Simulation summary

[SevenNet-0 (machine-learned potential)] rock-salt NaBr in Fm-3m, +3% uniaxial strain along [001] (remark: without LO-TO splitting): highest phonon wavenumber at q = 0 (without LO–TO splitting) = 128 1/cm; vs experimental value: NaBr (Fm-3m): highest zone-centre phonon = 135 cm⁻¹ (film, far-infrared transmission)
[PET-OMAD-S (machine-learned potential)] ZrSi₇C₈ in P3m1 (remark: without LO-TO splitting): highest phonon wavenumber at q = 0 (without LO–TO splitting) = 898 1/cm